Calculated properties

| Formula | Space group | System | experiment | Theory | Remark | Result |
|---|---|---|---|---|---|---|
| CrAuO2 | R-3m | at 10 GPa | - | r2SCAN | - | elastic tensor component C44 24.14 GPa; largest local spin magnetic moment μ_spin 2.408 Bohr magnetons; Poisson's ratio (Voigt–Reuss–Hill average) 0.379; aggregate compressional wave velocity V_P 5.498 km s⁻¹; transverse acoustic velocity v_T in polycrystalline form 2.424 km s⁻¹; θ_D from elastic constants 361.8 K |
| AlScTa2O8 | P2 | +3% uniaxial strain along [001], other dimensions held | - | PBEsol | - | harmonic mean of the directional hole effective masses 2.027 m0; strain energy 9.855 meV per atom; σ (uniaxial, tension positive) 10.03 GPa |
| MnCrGa2 | Fm-3m | - | - | LDA | - | formation energy from the elements 0.1 eV/atom |
| FeBN2 | P-3m1 | at 4 GPa | - | rev-vdW-DF2 | - | atomic volume 9 Å^3/atom |
| Mg2ZnO3 | P-3m1 | - | - | PBE | - | unit cell dimension a 3.028 Å; cell parameter along the c axis 7.395 Å; calculated density 4.580 g cm⁻³; mean nearest-neighbour distance 2.128 Å; minimum first-shell coordination distance d_min of Mg 2.116 Å; largest Mg–ligand distance in the first coordination shell 2.134 Å |
| Ga4P2AsSb | R3m | - | - | PBEsol+D3 | - | formation energy from the elements -0.3 eV/atom |
| PbSi4C5 | R3m | +1% uniaxial strain along [0001], other dimensions held | - | GFN1-xTB (tight binding) | - | calculated smallest valence-to-conduction band gap at the same k-point 2.269 eV |
| In2SbBi | P4mm | +1.5% biaxial strain in the (001) plane | - | PBE+D3(BJ) | - | atomic volume 29 Å^3/atom |
| wurtzite aluminum arsenide | - | - | AlAs (F-43m): volume = 22.67 Å³/atom (diffraction) | GFN1-xTB (tight binding) | - | atomic volume 22 Å^3/atom |
| BaMgTi2O6 | Pmm2 | - | - | PBEsol | - | calculated smallest valence-to-conduction band gap at the same k-point 3.019 eV |
| barium yttrium tantalate | Fm-3m | -1% uniaxial strain along [110] | unstrained Ba2YTaO6 (Fm-3m): band gap = 4.6 eV (powder, diffuse reflectance) | PBEsol | - | calculated E_gap 3.3 eV |
| NbTaCSi | P4/mmm | - | - | PW91 | - | average DOS within approximately ±0.2 eV of the Fermi level 0.518 states/eV per atom; avg. Fermi velocity v_F 5.966 10⁵ m/s |
| TiTaAl2 | C2/m | -0.75% uniaxial strain along [010] | - | r2SCAN | - | largest Ta–ligand distance in the first coordination shell 2.873 Å |
| WCoGe | P-62m | spins ferromagnetic | - | PBEsol | doubtful: it includes the strain energy of another functional's geometry | formation energy from the elements 0.0 eV/atom |
| SiGe | Cm | -3% biaxial strain in the (010) plane, other dimensions held | - | GFN1-xTB (tight binding) | - | strain energy 26.11 meV per atom; mean in-plane stress σ_∥ (positive = tensile) -6.450 GPa |
| Ge2Fe2O5 | P-3m1 | - | - | PBE+U | - | average DOS within approximately ±0.2 eV of the Fermi level 0.408 states/eV per atom; spin polarization P close to the Fermi level -44.38 %; largest local spin magnetic moment μ_spin 3.675 Bohr magnetons |